First-principles data

* HfSi2O6 (C222): HSEsol theoretical direct gap Eg,dir 6.883 eV
* cubic Na2WO4 (Fd-3m), -4.5% uniaxial strain along [111], other dimensions held: DFT (PBEsol) strain-induced change in total energy 8.548 meV per atom, axial stress under uniaxial loading (tensile positive) -4.689 GPa
* hexagonal Ti3Al (P6_3/mmc): DFT (r2SCAN) average volume per atom 16.6 Å³/atom; vs experiment: volume 16.72 Å³/atom (300 K, diffraction)
* monoclinic ordered In0.5Ga0.5S0.5Se0.5 (Pm): DFT (LDA) hole eff. mass (directional harmonic avg.) 0.167 m_e
* rocksalt VO, +3% biaxial strain in the (110) plane: DFT (r2SCAN) magnetic moment 0.00 μB/atom
* trigonal GaAl2As2Sb (P3m1): DFT (PBEsol) stiffness matrix element C44 30.76 GPa, Poisson's ratio (Voigt–Reuss–Hill average) 0.266, estimated Vickers hardness (empirical correlation) 5.252 GPa, longitudinal wave velocity of the polycrystalline aggregate 4.974 km/s, vt (polycrystal) 2.811 km/s, Debye temperature ΘD from the average sound velocity 318.9 K
* trigonal ordered ZrW0.5Mo1.5N3 (P3m1): DFT (r2SCAN) formation energy from the elements -0.78 eV per atom
* orthorhombic Ti2N2O (Cmc2_1), +0.75% biaxial strain in the (010) plane: GLLB-SC (remark: doubtful: the k-points may have missed a band edge, or a crossing of bands) electron effective mass m* 1.08 m_e
* orthorhombic ordered AlP0.4As0.6 (Imm2): DFT (PBEsol) (remark: doubtful) electron effective mass m* 0.33 m_e
* Sc4AlN5 (C2/m): PET-OMat-S (machine-learned potential) formation energy from the elements -1.77 eV per atom
* tetragonal Tc2Al (I4/mmm): DFT (PBEsol) electronic DOS in a window of about ±0.2 eV centered on the Fermi energy 0.537 states/eV per atom, average Fermi velocity 4.364 10⁵ m/s
* orthorhombic BaPbTi2O6 (Pmm2), +0.8% biaxial strain in the (010) plane: DFT (PBE) (remark: doubtful: it relaxed to a cell whose proportions differ from the given one's by over 8%) electron effective mass m* 0.87 m_e
* monoclinic ordered Hf0.5Zr0.5O2 (Pc), at 5 GPa: DFT (PBEsol) volumetric change -3.045 %
* Ge3Si3N8 (P31c): MS2 theoretical bandgap energy 3.92 eV
* rhombohedral BiIn3O6 (R3), -1.2% biaxial strain in the (11-20) plane: PW91 electron effective mass m* 0.89 m_e
* cubic SnZn3Ti4O12 (Im-3): DFT (PBEsol) average volume per atom 10.4 Å³/atom
* SnSi7 (P-43m), +1% biaxial strain in the (001) plane, other dimensions held: GFN1-xTB (tight binding) minimum optical phonon frequency ω_min at the Γ point (imaginary modes negative) 78.37 1/cm
* InGaSe2 (I222), on the lattice of InGaTe2: DFT (LDA) theoretical direct gap Eg,dir 0.217 eV
* ScAlO3 (Cm): vdW-DF2 electron effective mass m* 2.34 m_e
* rhombohedral SbAs (R3m): DFT (PBEsol) electronic DOS in a window of about ±0.2 eV centered on the Fermi energy 0.073 states/eV per atom
* Sb2OS2, two-dimensional structure, +4.8% uniaxial strain in its plane, at right angles to a shortest lattice vector: LAK theoretical direct gap Eg,dir 2.547 eV
* orthorhombic BiGa2N3 (Imm2): MACE-MPA-0+D3(BJ) (machine-learned potential) formation energy from the elements -0.14 eV per atom
* TaNbV2O10 (Pm), +1% biaxial strain in the (100) plane, other dimensions held: DFT (PBE) electron effective mass m* 1.27 m_e
* cubic ZnTe (F-43m), +0.75% biaxial strain in the (001) plane: GW (G0W0@PBE) theoretical bandgap energy 1.87 eV; vs experiment: unstrained ZnTe (cubic, F-43m): band gap 2.28 eV (300 K, direct)